DFT results

Hf3CoNi2Si3 (P3m1, no. 156), uniaxial strain ε = +4.5% along [0001] / DFT (r2SCAN) / volume 16 Å³/atom
mercury tungstate (I41/a, no. 88) / DFT (LDA) (remark: doubtful: it includes the strain energy of another functional's geometry) / ΔH_f -1.8 eV per atom; vs measured: HgWO4 (C2/c): formation enthalpy = -937 kJ/mol (298 K)
PtBiSe (Pmn21, no. 31), +1.5% shear, axes [001] and [100] / WC / theoretical band gap 0.0 eV; vs measured: unstrained PtBiSe (pyrite type): band gap = 0 eV (a metal, no gap)
RbCdCO3F (P-6m2, no. 187) / DFT (r2SCAN) / volume 15 Å³/atom; vs measured: RbCdCO3F (P-6c2): volume = 15.23 Å³/atom (293 K, diffraction)
Ba3Ga2O6 (I4/mmm) / SevenNet-l3i5+D3(BJ) (machine-learned potential) / bulk modulus 99 GPa
W2Pt4Ni3 (C2/m, no. 12), uniaxial strain ε = +1.2% along [100] / HISS / DOS near E_F (about ±0.2 eV) 0.335 states/eV per atom
TaNb2VO10 (Cm, no. 8), pressurized to 4 GPa / DFT (r2SCAN) / maximum distance from Nb to its first-shell neighbors 2.165 Å / change in cell volume -4.129 %
Ir2Cu3Al3 (P3m1, no. 156) / AM05+SOC / DOS near E_F (about ±0.2 eV) 0.338 states/eV per atom